DFT results

Q: What does r2SCAN meta-GGA give for ordered IrGe0.5Si0.5 (P2_1/c)?
A: The formation enthalpy is -0.56 eV per atom.

Q: What does r2SCAN meta-GGA give for RhGe (rhodium monogermanide) (P2_1/c)?
A: The formation enthalpy is -0.49 eV per atom.
Experiment gives RhGe (Pnma) a formation enthalpy of -113.8 kJ/mol, or -0.5897 eV/atom (direct synthesis calorimetry).

Q: What does r2SCAN+rVV10 give for TiTa3S6 (P6_3/mcm)?
A: The formation enthalpy is -1.43 eV per atom.

Q: What does r2SCAN meta-GGA give for Ba3HfSn2O9 (P4/mmm)?
A: The formation enthalpy is -2.87 eV per atom.

Q: What does r2SCAN+U+rVV10 give for Fe3O4 (triiron tetraoxide) (R-3m)?
A: The formation enthalpy is -1.56 eV per atom.
Experimentally, Fe3O4 (magnetite, Fd-3m) has a formation enthalpy of -1117.1 kJ/mol (298 K).

Q: What does r2SCAN meta-GGA give for MgCu4Sn-type LuMgNi4?
A: The formation enthalpy is -0.37 eV per atom.

Task: estimate the r2SCAN+rVV10 result for GdBi17Te17Se18S (P1).
Answer: formation enthalpy -0.35 eV per atom

Q: What does r2SCAN meta-GGA give for TiNb2B6 (P6/mmm)?
A: The formation enthalpy is -0.89 eV per atom.